Simulation summary

rock-salt BaO
functional: HSEsol
computed E$_g$: 3.08 eV
experimental value: band gap 4.0 eV (rocksalt)

LuNi$_2$B$_2$C (#139)
functional: r²SCAN+D4
net magnetization: 0.00 μ_B/atom

NaYbP$_2$S$_6$ (#2)
functional: vdW-DF3-opt2
mean atomic volume: 21.8 Å³/atom

CsCl-type MgAg
functional: r²SCAN+rVV10
G$_{iso}$: 33.5 GPa
polycrystalline elastic modulus E: 87.2 GPa
polycrystalline Poisson's ratio ν: 0.303
stiffness matrix element C11: 93.6 GPa
stiffness matrix element C12: 64.0 GPa
stiffness matrix element C13: 64.0 GPa
experimental value: C11 84 GPa (B2, single crystal, 298 K), C12 56.35 GPa (single crystal, 300 K, ultrasonic pulse-echo)